First-principles data

1. Ga6Te4SeS (space group Cm): PET-MAD-S 1.6+D3(BJ) (machine-learned potential) cell volume per atom 29 Å³/atom
2. ordered AlSb0.25As0.75 (space group P-43m, cubic): GGA-PBE cell volume per atom 25 Å³/atom
3. CrO3 (chromium oxide) (space group Ama2, orthorhombic): LDA+U cell volume per atom 13 Å³/atom; vs experiment: volume = 14.71 Å³/atom (diffraction)
4. In8AlGaP6As4 (space group P1): PBE+D3(BJ) cell volume per atom 26 Å³/atom
5. Y2ScAlGa4N8 (space group C2/m, monoclinic): PET-MAD-S 1.6 (machine-learned potential) cell volume per atom 11 Å³/atom
6. KFe2As2 (potassium iron arsenide) (space group I4/mmm, tetragonal): GGA-PBE cell volume per atom 20 Å³/atom
7. LaYAl2O6 (lanthanum yttrium aluminum oxide) (space group I-42m, tetragonal): MACE-MPA-0+D3(BJ) (machine-learned potential) cell volume per atom 11 Å³/atom
8. CaCuP (calcium copper phosphide) (space group P6_3/mmc, hexagonal): GGA-PBEsol cell volume per atom 18 Å³/atom
9. CsCl-type CoFe: GGA-PBE cell volume per atom 12 Å³/atom; vs experiment: volume = 11.66 Å³/atom (diffraction)
10. NaPtInPb intermetallic (space group F-43m, cubic): PET-OMAD-S (machine-learned potential) cell volume per atom 20 Å³/atom
11. orthorhombic TiNiSi: PET-OMat-S (machine-learned potential) cell volume per atom 13 Å³/atom; vs experiment: volume = 13.19 Å³/atom (diffraction)
12. NaCl-type AlAs: GGA-PBE cell volume per atom 19 Å³/atom; vs experiment: AlAs (F-43m): volume = 22.67 Å³/atom (diffraction)